DFT results

Zr3GeO8 [I-42m] | an optimally tuned hybrid (PBE-based) | tuned share of exact exchange at short range: 24.2 % | spread of the Wannier function that it's tuned on: 1.19 Å²
Ho3Pt4Al4 [Immm] | r2SCAN+rVV10 | formation energy: -1.22 eV/atom
PdRuZr4 [I422], (321) surface | DFT (r2SCAN) | surface energy: 1.79 J/m2
dolomite-type MgCdC2O6 [R-3] | r2SCAN+rVV10 | volume: 10.1 Å³/atom; vs observed: volume 10.30 Å³/atom (diffraction)
Al11Sr8SbO24Se2 [P-4], (100) surface | DFT (r2SCAN) (remark: perhaps lowered by a distortion) | surface energy: 1.00 J/m2
LiGeSbTe3 [Imm2] | r2SCAN+rVV10 | formation energy: -0.34 eV/atom
Ni7Co5 [Cmmm] | DFT (r2SCAN) | bulk modulus: 223 GPa
Be4IrTi [F-43m] | DFT (r2SCAN) | shear modulus: 153 GPa | Young's modulus: 363 GPa